Crystal	Space group	Case	experiment	Functional	Remark	Result
In2GaYN4	P3m1	-	-	DFT (PBEsol)	-	effective mass of electrons 0.11 m0
CoNi$_3$Si$_2$	#164	-	-	DFT-LDA	doubtful: it includes the strain energy of another functional's geometry	formation energy per atom -0.55 eV per atom
ordered Sn$_{0.5}$Ge$_{0.25}$Si$_{0.25}$	#115	-	-	LAK	-	cell volume per atom 29.5 Å3/atom
B$_6$N$_5$P	#8	-	-	MACE-MPA-0 (machine-learned potential)	-	frequency of the lowest Γ-point optical mode (negative values denote imaginary frequencies) 290.4 cm-1
diopside (CaMgO$_6$Si$_2$)	-	-	volume 10.98 Å³/atom (diffraction)	rigid-ion Morse (force field)	-	cell volume per atom 11.3 Å3/atom
Co2Zn2In2O7	P63/mmc	-	-	PBE+U	-	net magnetization 0.00 μB/atom
trigonal Se	#152	-	shear modulus 9.2 GPa (trigonal, isotropic value for single-crystal data), Young's modulus 23.4 GPa (hexagonal, isotropic average from single-crystal elastic constants, ultrasonics), C11 18.6 GPa (trigonal, single crystal, 298 K), C12 6.6 GPa (single crystal), C13 20.2 GPa (at room temperature, on a single crystal)	DFT (PBE)	-	Voigt–Reuss–Hill shear modulus 6.53 GPa; Hill Young's modulus E$_H$ 15.98 GPa; elastic constant C$_{11}$ 7.83 GPa; elastic constant C$_{12}$ 2.58 GPa; elastic constant C$_{13}$ 9.50 GPa
MgPb$_3$Se$_4$	#166	-	-	DFT (PBE)	-	theoretical density 7.202 g/cm3; nearest-neighbor distance averaged over all atoms 2.992 angstrom; length of lattice vector a 4.264 angstrom; c-axis lattice parameter 42.25 angstrom; ⟨d$_{NN}$⟩ (Mg site, 6-fold coordination) 2.851 angstrom
FeMn	#123	-1.5% biaxial strain in the (100) plane	-	PET-OMat-S (machine-learned potential)	-	cell volume per atom 10.9 Å3/atom
Ge$_2$NbSi$_2$Ti$_3$	#47	-0.75% uniaxial strain along [001]	-	DFT-LDA	-	density of states within about 0.2 eV of the Fermi energy 0.598 states/eV per atom; E$_{strained}$ − E$_{unstrained}$ 0.328 meV/atom; uniaxial normal stress (compression negative) -1.050 GPa
Co$_6$GeSiTa	#174	no spin	-	DFT-LDA	-	density of states within about 0.2 eV of the Fermi energy 1.235 states/eV per atom
KCu3O2	R-3m	-	-	DFT (PBEsol)	doubtful	effective mass of electrons 1.40 m0
Fe$_{10}$LuV$_2$	#71	-	-	DFT (PBE)	-	largest atomic spin magnetic moment 2.370 μB
CsOSY	#25	-	-	DFT (PBE)	-	theoretical density 3.665 g/cm3; nearest-neighbor distance averaged over all atoms 2.502 angstrom; length of lattice vector a 3.795 angstrom; unit-cell edge length b 4.428 angstrom; c-axis lattice parameter 7.274 angstrom; ⟨d$_{NN}$⟩ (Y site, 2-fold coordination) 2.173 angstrom
MoSeTe	#156	+1.5% shear strain between [11-20] and [0001]	-	DFT-LDA	-	E$_{strained}$ − E$_{unstrained}$ 0.296 meV/atom; shearing stress 0.281 GPa
B1 FK	-	-	highest zone-centre phonon 185.8 cm⁻¹	DFT (PBEsol)	without LO-TO splitting	highest-frequency Γ mode without LO–TO splitting 183 cm-1
CGe$_2$Si	#115	+1% biaxial strain in the (001) plane	-	revPBE+D3(BJ)	-	density of states within about 0.2 eV of the Fermi energy 0.042 states/eV per atom; E$_{strained}$ − E$_{unstrained}$ 2.016 meV/atom; average in-plane stress (tensile positive) 1.963 GPa
Pt	Fm-3m	-	volume 15.08 Å³/atom (diffraction)	SCAN	-	cell volume per atom 14.8 Å3/atom
Cd2BeSSe2	I-4m2	-	-	DFT (PBE)	without LO-TO splitting	highest-frequency Γ mode without LO–TO splitting 471 cm-1
AuMg4As3	P-6m2	-	-	DFT (PBEsol)	-	theoretical density 5.017 g/cm3; nearest-neighbor distance averaged over all atoms 2.699 angstrom; length of lattice vector a 4.713 angstrom; c-axis lattice parameter 8.930 angstrom; ⟨d$_{NN}$⟩ (Au site, 6-fold coordination) 2.721 angstrom
GeO$_6$Si$_2$	#5	+0.8% biaxial strain in the (001) plane	-	r2SCAN meta-GGA	-	cell volume per atom 13.1 Å3/atom
GeSi$_4$Sn	#8	+1.6% uniaxial strain along [100]	-	r2SCAN meta-GGA	-	length of lattice vector a 11.31 angstrom; unit-cell edge length b 3.973 angstrom; c-axis lattice parameter 13.21 angstrom; theoretical density 3.397 g/cm3; nearest-neighbor distance averaged over all atoms 2.407 angstrom; shortest bond length from Si to its first coordination sphere 2.338 angstrom
FLi	#225	-0.5% biaxial strain in the (001) plane	unstrained FLi (Fm-3m): volume 8.17 Å³/atom (diffraction)	RPBE+D3	-	cell volume per atom 8.4 Å3/atom
Na3BN2	P21/c	+1.6% biaxial strain in the (100) plane, other dimensions held	-	r2SCAN meta-GGA	-	nearest-neighbor distance averaged over all atoms 1.904 angstrom; shortest bond length from N to its first coordination sphere 1.349 angstrom; longest N bond length in the first coordination shell 1.351 angstrom